Crystal, Space group, Case, Theory, Calculated energy band gap [eV], experiment
KCaCO3F, P-6m2, +1% biaxial strain in the (0001) plane, r2SCAN, 4.94, -
Hf2NbN2 (hafnium niobium nitride), "R3m, no. 160", constrained to the Hf2ZrN2 lattice, RPBE, 0.00, -
MoSSe, "P3m1, no. 156", -, B3LYP, 0.00, "MoSSe (Janus 1H monolayer, P3m1): optical gap 1.75 eV (monolayer, 77 K, photoluminescence)"
CdSc2Se4 (cadmium scandium selenide), -, "ultrathin sheet, constrained to the MgSc2Se4 lattice", HSE06, 1.98, -
ordered Ga0.5Al0.5Sb0.75As0.25, "Cm, no. 8", -, HSE06@PBE, 0.79, -
RuPdGeSi, "Pmn2_1, no. 31", -, r²SCAN+rVV10, 0.00, -
Li4AlGa3O8, P1, -2.4% biaxial strain in the (001) plane, PBEsol, 3.68, -
MgV2O4 (magnesium vanadium oxide), "Imma, no. 74", under +4.5% shear between [100] and [001], PBE, 0.00, -
KScHf2O6 (potassium scandium hafnium oxide), "Amm2, no. 38", at p = 10 GPa, PBEsol, 3.49, -
HfSSe, "P-3m1, no. 164", ordered P-3m1 structure with 25% unlike-atom pairs, HSE06@PBE, 1.36, -
MgCdSSe, Pmm2, +1% uniaxial strain along [010], HSE06@PBE, 2.54, -
Y2In2AlN5 (yttrium indium aluminum nitride), "Imm2, no. 44", -, HSE06@PBE, 2.30, -
YSc2N3 (yttrium scandium nitride), "Immm, no. 71", "uniaxial ε_[100] = +1%, ε⊥ = 0", HSEsol, 0.85, -
germanium monotelluride, -, ultrathin sheet, LDA, 0.00, -
YHf2Ta, Pmm2, on the lattice of YHf2V, PBE, 0.00, -
WV3Se6Te2, "P3m1, no. 156", -, rev-vdW-DF2, 0.00, -
Sr2ZrSnO6 (strontium zirconium tin oxide), "Amm2, no. 38", -, HSE06@PBE, 4.37, -
Ga2SeS, P-6m2, +1% uniaxial strain along [1-100], PBE+D3(BJ), 0.95, -
scandium orthoaluminate, "R3c, no. 161", -, WC, 4.74, -
Zn6SSe4Te, "P3m1, no. 156", -, HSE03, 1.13, -
thortveitite-type indium pyrosilicate, -, -2.4% strain applied along the [100] axis, HSE06@PBE, 4.71, -
MgBe2P2 (magnesium beryllium phosphide), "P-3m1, no. 164", constrained to the MgBe2As2 lattice, HSE06@PBE, 1.46, -
gallium(III) arsenide, -, under biaxial strain of -2% in the (110) plane, PBE, 0.58, "unstrained GaAs (zincblende, F-43m): band gap 1.4 eV"
tantalum(V) oxide, "Pmm2, no. 25", under biaxial strain of +2% in the (001) plane, PBE0@PBE, 4.32, unstrained Ta2O5 (phase not stated): band gap 4.0 eV
AgI, Fm-3m, -, HSE06@PBE, 1.50, AgI (P63mc): band gap 2.8 eV
hafnium orthosilicate, "Cmmm, no. 65", -, HSE03, 3.20, HfSiO4 (amorphous): band gap 6.0 eV
IrPtSi2 (iridium platinum silicide), "Pmc2_1, no. 26", under +5.4% shear between [010] and [100], LDA, 0.00, -
1T-hafnium(IV) selenide, "P-3m1, no. 164", -, LDA, 0.15, band gap 1.13 eV
YLuTa2O8, P2, "+3% biaxial strain in the (001) plane, other dimensions held", r2SCAN, 4.58, -
lead dibromide, "Cmce, no. 64", -, PBE, 2.48, "PbBr2 (Pnma): optical gap 3.93 eV (8 K, two-photon excitation spectroscopy)"
zinc-blende Si0.5Ge0.5, -, "+1.5% equibiaxial strain in (001), other strain components zero", GLLB-SC, 0.86, "Si0.5Ge0.5 (alloy, amorphous): optical gap 1.45 eV (film, hydrogenated a-Si,Ge:H, about 50 at.% Ge, glow discharge, Tauc plot)"
Pb2SnTiO6 (lead tin titanium oxide), "P4/mmm, no. 123", -, vdW-DF2, 1.91, -